First-principles data

AgCo (P4mm, no. 99) by MACE-MPA-0 (machine-learned potential) → mean atomic volume 14.6 Å^3/atom
titanium disulfide (TiS₂) (Pa3̄, no. 205) by GFN1-xTB (tight binding) → mean atomic volume 16.5 Å^3/atom; vs measured: TiS2 (C2/m): volume 39.12 Å³/atom (diffraction)
Hf₂O₉SnSr₃ (P4/mmm, no. 123), 2.5 GPa by PBE → mean atomic volume 13.9 Å^3/atom
CuGaN₂Rb (P4̄m2, no. 115), under uniaxial strain of +3% in the [001] direction by PBE → mean atomic volume 18.6 Å^3/atom
niobium-tin (Nb₃Sn) (Pm3̄m, no. 221), 6 GPa by PBE → mean atomic volume 18.2 Å^3/atom; vs measured: Nb3Sn (Pm-3n) at ambient pressure: volume 18.42 Å³/atom (diffraction)
TaNbN2 (Pmm2), at 3 GPa by MACE-MPA-0 (machine-learned potential) → mean atomic volume 10.8 Å^3/atom
CaFeO₆Sn₂ (Amm2, no. 38), 8 GPa by PBE → mean atomic volume 12.2 Å^3/atom
In2GaSbAs2 (P3m1) by PBE → mean atomic volume 29.8 Å^3/atom
tetradymite-type Sb₂SeTe₂, under uniaxial strain of +3% in the [112̄0] direction by LDA → mean atomic volume 29.8 Å^3/atom; vs measured: unstrained Sb2SeTe2 (R-3m): volume 30.32 Å³/atom (302 K, diffraction)
NbReSTe₃ (P3m1, no. 156) by r²SCAN+rVV10 → mean atomic volume 24.3 Å^3/atom
potassium (K) (R3̄m, no. 166) by PBEsol → mean atomic volume 71.1 Å^3/atom; vs measured: K (Im-3m): volume 71.77 Å³/atom (66 K, diffraction)
AlCoCu (I4mm, no. 107) by MACE-MPA-0 (machine-learned potential) → mean atomic volume 11.8 Å^3/atom
W3MoO12 (P4mm) by PBEsol → mean atomic volume 13.9 Å^3/atom
rutile tin dioxide (P4₂/mnm, no. 136), -1% (001) biaxial strain by PBEsol → mean atomic volume 12.0 Å^3/atom; vs measured: unstrained SnO2 (P42/mnm): volume 11.92 Å³/atom (diffraction)
InTi (P4/mmm, no. 123) by PBEsol → mean atomic volume 18.3 Å^3/atom
zinc telluride (ZnTe) (P6₃mc, no. 186), 6 GPa by bond-order (force field) → mean atomic volume 25.3 Å^3/atom; vs measured: ZnTe (F-43m) at ambient pressure: volume 28.22 Å³/atom (diffraction)
AlAsGaP (I2₁2₁2₁, no. 24) by PET-OMat-S (machine-learned potential) → mean atomic volume 22.2 Å^3/atom
SnGeSi (P3m1) by GFN1-xTB (tight binding) → mean atomic volume 26.1 Å^3/atom
CuBiTe2 (R3m), at 1 GPa by PBE → mean atomic volume 32.6 Å^3/atom
Al8Se5S3 (Cm) by r²SCAN+D3(BJ) → mean atomic volume 23.7 Å^3/atom
Bi₂CoNiO₆ (P4mm, no. 99), under uniaxial strain of +1% in the [001] direction by rev-vdW-DF2 → mean atomic volume 11.7 Å^3/atom
Al₂Cu (P3̄m1, no. 164), -1% (0001) biaxial strain by r2SCAN → mean atomic volume 14.0 Å^3/atom; vs measured: unstrained Al2Cu (I4/mcm): volume 14.96 Å³/atom (diffraction)
ordered In₀.₅Ga₀.₅S (P6₃mc, no. 186), +3% (0001) biaxial strain by PET-MAD-S 1.6+D3(BJ) (machine-learned potential) → mean atomic volume 24.8 Å^3/atom
ordered Sn₀.₂₅Si₀.₇₅ (P3m1, no. 156) by PBE → mean atomic volume 23.9 Å^3/atom